{"formula": "(100)-oriented SrLaNiO4 surface", "sg": "I4mm, no. 107", "case": "9.5 Å film", "xc": "GGA-PBEsol", "calculated band gap [eV]": 0.0}
{"formula": "MgV4O10", "sg": "P-1, no. 2", "xc": "HSE06 hybrid DFT", "remark": "doubtful", "calculated widest band gap in the vicinity of the Fermi level [eV]": 2.554}
{"formula": "SbSeCl", "sg": "C2/m, no. 12", "case": "ultrathin sheet, 4 layers", "xc": "DFT-LDA", "ionisation energy [eV]": 6.0}
{"formula": "lutetium pyrosilicate (Lu2Si2O7)", "sg": "P4_12_12, no. 92", "case": "neutral oxygen monovacancy (site 4 of 4), 44-atom cell", "xc": "r2SCAN meta-GGA", "calculated widest band gap in the vicinity of the Fermi level [eV]": 3.657, "calculated energy separation between the highest filled and lowest empty states [eV]": 3.657, "experiment": "undoped Lu2Si2O7 (C2/m): optical gap = 7.15 eV (10 K, exciton peak in synchrotron VUV luminescence excitation)"}
{"formula": "BaPdSb2", "sg": "P2_1/m, no. 11", "case": "neutral boron interstitial, 32-atom cell", "xc": "r2SCAN+SOC", "electronic density of states near the Fermi level (within about 0.4 eV) [states/eV per atom]": 0.376}
{"formula": "Sc3InAl2N6", "sg": "P2/m, no. 10", "case": "neutral aluminum on the scandium site (site 1 of 2), 24-atom cell", "xc": "HSE06 hybrid DFT", "calculated widest band gap in the vicinity of the Fermi level [eV]": 2.373, "calculated energy separation between the highest filled and lowest empty states [eV]": 2.373}
{"formula": "Co11Pb3Si2", "sg": "P4/mmm, no. 123", "xc": "DFT-LDA", "K0 [GPa]": 194}
{"formula": "Ta2Nb5Pd", "sg": "I4/mmm, no. 139", "case": "neutral tantalum on the palladium site, 32-atom cell, from the pure elements", "xc": "r2SCAN meta-GGA", "energy of formation [eV]": 0.5}
{"formula": "dreyerite (bismuth vanadate)", "case": "cobalt incorporated on the bismuth sublattice, 25% Co", "xc": "HSE06 hybrid DFT", "unit-cell edge length a [Å]": 7.268, "lattice constant c [Å]": 6.466, "relative change in volume per atom [%]": -0.450}
{"formula": "(100)-oriented LaGa3Al surface", "sg": "I4mm, no. 107", "case": "11.2 Å film", "xc": "DFT-LDA", "remark": "doubtful: it includes the strain energy of another functional's geometry", "specific surface energy [J/m^2]": 0.8}
{"formula": "Cd6S5O", "sg": "R3", "xc": "MACE-MPA-0 (machine-learned potential)", "K0 [GPa]": 58}
{"formula": "mercury selenide (HgSe)", "sg": "Pnma, no. 62", "case": "neutral selenium on the mercury site, 32-atom cell, Hg-rich", "xc": "HSE06+D3(BJ)", "remark": "doubtful: it includes the strain energy of another functional's geometry", "energy of formation [eV]": 1.7}
{"formula": "CaPt2GaSi", "sg": "Cmme", "xc": "r2SCAN meta-GGA", "unit-cell edge length a [Å]": 5.876, "lattice parameter b [Å]": 5.917, "lattice constant c [Å]": 10.33}
{"formula": "ordered HgSi0.25Ge0.75S", "sg": "Cm, no. 8", "xc": "GGA-PBEsol", "energy of mixing ΔE_mix (reference states: HgGeS and HgSiS, both in space group Pmn21) [meV per atom]": -1.443}
{"formula": "(11-20)-oriented LaNiGe surface", "sg": "P6_3/mmc, no. 194", "case": "6.2 Å film", "xc": "HISS", "calculated band gap [eV]": 0.0}
{"formula": "(001)-oriented MnIr4 surface", "sg": "I4/m, no. 87", "case": "3.8 Å film", "xc": "HSE06 hybrid DFT", "remark": "not the ground state; doubtful: it includes the strain energy of another functional's geometry", "specific surface energy [J/m^2]": 2.7}
{"formula": "Au3InSnBi", "sg": "R3, no. 146", "case": "neutral interstitial bismuth, 24-atom cell", "xc": "GGA-PBEsol", "remark": "doubtful: the cells may differ in a second way, such as a distortion that only some of them made, so their differences needn't come from the stated change", "electronic density of states near the Fermi level (within about 0.4 eV) [states/eV per atom]": 0.392}
{"formula": "TaIrSi", "sg": "Pnma", "case": "Pb substituting for Ta, 1 in 8", "xc": "optB88-vdW", "electronic density of states near the Fermi level (within about 0.4 eV) [states/eV per atom]": 0.413}
{"formula": "SiSn", "sg": "Imm2", "case": "neutral Si vacancy (site 4 of 5), 30-atom cell, Sn-rich", "xc": "r2SCAN meta-GGA", "remark": "doubtful", "energy of formation [eV]": 2.0}
{"formula": "Pt3In", "sg": "P6_3/mmc, no. 194", "case": "neutral platinum monovacancy, 24-atom cell, In-rich", "xc": "HSE06 hybrid DFT", "remark": "doubtful: it includes the strain energy of another functional's geometry", "energy of formation [eV]": 0.4}
{"formula": "TiNbS4", "sg": "P2/m", "xc": "r2SCAN+D3(BJ)", "mean atomic volume [Å³ per atom]": 19}
{"formula": "(11-20)-oriented Zr4ZnGaC2 surface", "sg": "P-6m2, no. 187", "case": "6.6 Å film", "xc": "EV93", "electronic density of states near the Fermi level (within about 0.2 eV) [states/eV per atom]": 0.735}
{"formula": "Cs2MgI4", "sg": "I4/mmm", "case": "neutral Cs vacancy, 35-atom cell, from the pure elements", "xc": "GGA-PBEsol", "energy of formation [eV]": 4.2}
{"formula": "Ni3Cu2", "sg": "R-3m, no. 166", "xc": "PBEsol+DMFT", "calculated band gap [eV]": 0.0}